First-principles data

When TaW7 in Cmmm is calculated with GFN1-xTB (tight binding) (remark: without LO-TO splitting), the highest optical phonon frequency at Γ is 258 cm⁻¹.
We ran PET-OMAD-S (machine-learned potential) on hexagonal LaPt$_5$ in P6/mmm, #191 (-1.6% [1$\bar{1}$00] uniaxial strain) and found that its average volume per atom is 18.3 Å³ per atom. Experimentally, unstrained LaPt5 (P6/mmm) has a volume of 18.42 Å³/atom (diffraction).
We ran hybrid DFT (HSE06) on tetragonal KLaHf$_2$O$_6$ in P4/mmm, #123 and found that its calculated min. direct gap is 5.199 eV.
When orthorhombic K$_2$SbNbO$_6$ in Pmm2, #25 ((100) biaxial strain, ε = -3%) is calculated with DFT (r2SCAN) (remark: doubtful), the harmonic mean of the directional hole effective masses is 1.222 m0.